PbAs2S4 (Pnma): theory against experiment

### Volume
| source | value | notes |
|---|---|---|
| PET-OMat-S (machine-learned potential) | 23.84 Å³/atom | calculated |
| DFT-PBE | 23.55 Å³/atom | calculated |
| PET-MAD-S 1.6 (machine-learned potential) | 23.86 Å³/atom | calculated |
| lab | 23.16 Å³/atom | diffraction |